1. Cd2Sn2Se3Te (P4mm): LAK density of electronic states g(E) within roughly 0.2 eV on either side of the Fermi level 0.092 states/eV per atom
2. ScIrCo2 (No. 123), in the unit cell of ScIrRh2: GGA-PBEsol density of electronic states g(E) within roughly 0.2 eV on either side of the Fermi level 1.455 states/eV per atom, average v_F 2.382 10⁵ m/s, spin polarization P close to the Fermi level -60.76 %, maximum spin magnetic moment on a single atom 1.466 μ_B
3. Co2B (No. 140), ε_[110] = -0.5%, uniaxial: optB86b-vdW density of electronic states g(E) within roughly 0.2 eV on either side of the Fermi level 1.056 states/eV per atom, spin polarization P close to the Fermi level -49.27 %, maximum spin magnetic moment on a single atom 0.892 μ_B [measured: unstrained Co2B (tetragonal CuAl2-type, I4/mcm): ordered moment = 0.8 μB (for Co)]
4. L12 YTl3: GGA-PBEsol (remark: doubtful) density of electronic states g(E) within roughly 0.2 eV on either side of the Fermi level 0.476 states/eV per atom
5. Tl3GaAlSb5 (No. 44), biaxial ε_∥ = +0.8%, (010) plane: r²SCAN density of electronic states g(E) within roughly 0.2 eV on either side of the Fermi level 0.046 states/eV per atom, strain energy 1.056 meV atom⁻¹, ⟨σ_∥⟩ (tension positive) 0.622 GPa
6. D022 NbAl3 (No. 139), ε_biax = +2% in the (110) plane, all other strains zero: r²SCAN density of electronic states g(E) within roughly 0.2 eV on either side of the Fermi level 0.154 states/eV per atom, average v_F 2.916 10⁵ m/s, strain energy 13.51 meV atom⁻¹, ⟨σ_∥⟩ (tension positive) 6.534 GPa
7. AuCuIn2O2Se2 (No. 115), in the unit cell of AuCuBi2O2Se2: TM density of electronic states g(E) within roughly 0.2 eV on either side of the Fermi level 0.280 states/eV per atom
8. Ni4SiGe3 (No. 6), biaxial ε_∥ = +1.5%, (010) plane: LDA density of electronic states g(E) within roughly 0.2 eV on either side of the Fermi level 0.274 states/eV per atom, ⟨σ_∥⟩ (tension positive) 2.730 GPa
9. CaYFe2O5 (No. 123): GGA-PBEsol density of electronic states g(E) within roughly 0.2 eV on either side of the Fermi level 0.429 states/eV per atom, spin polarization P close to the Fermi level -41.67 %, G_H 64.02 GPa, isotropic Young's modulus in the Voigt–Reuss–Hill (VRH) scheme 165.0 GPa, elastic stiffness constant C11 294.7 GPa, elastic stiffness constant C12 152.4 GPa
10. C54 TiGe2 (Fddd), +3% uniaxial strain along [010]: GGA-PBEsol density of electronic states g(E) within roughly 0.2 eV on either side of the Fermi level 0.370 states/eV per atom, strain energy 9.261 meV atom⁻¹, uniaxial stress (tension positive) 6.558 GPa
11. CoRu2Ni2 (No. 107): HSE density of electronic states g(E) within roughly 0.2 eV on either side of the Fermi level 0.385 states/eV per atom, spin polarization P close to the Fermi level -4.25 %, maximum spin magnetic moment on a single atom 2.137 μ_B
12. La4PSbAs2 (No. 65), ε_biax = -2.25% in the (001) plane, all other strains zero: TM density of electronic states g(E) within roughly 0.2 eV on either side of the Fermi level 0.117 states/eV per atom